According to r2SCAN+rVV10, the AlMgN3Si (001) surface [P21] (remark: about 0.5 eV more on a face of like energy) has an electron affinity χ from a semilocal functional of 0.10 eV and an ionisation energy I at the semilocal level of 5.09 eV.
According to G0W0 with the Bethe-Salpeter equation (from r2SCAN), trirutile MgO6Sb2 has a calculated optical gap E_opt from G_0W_0 plus the Bethe-Salpeter equation of 3.58 eV, a lowest zero-momentum exciton energy E_X (G0W0/BSE) of 3.58 eV and a calculated binding energy of the exciton associated with the optical gap of 0.29 eV. When it is measured, the band gap is 4.05 eV (powder, UV-vis diffuse reflectance).